Tl4BaTe3 in R-3m by r2SCAN+rVV10 → V/N 36.8 Å^3/atom
RbInS₂ in I4/mcm by r2SCAN → V/N 27.7 Å^3/atom [experimental value: RbInS2 (C2/c): volume = 29.33 Å³/atom (diffraction)]
K₃Cu₂O₄ in Cmcm by r2SCAN → V/N 16.3 Å^3/atom
LaCeAsTe in P21/m by PBE → V/N 30.9 Å^3/atom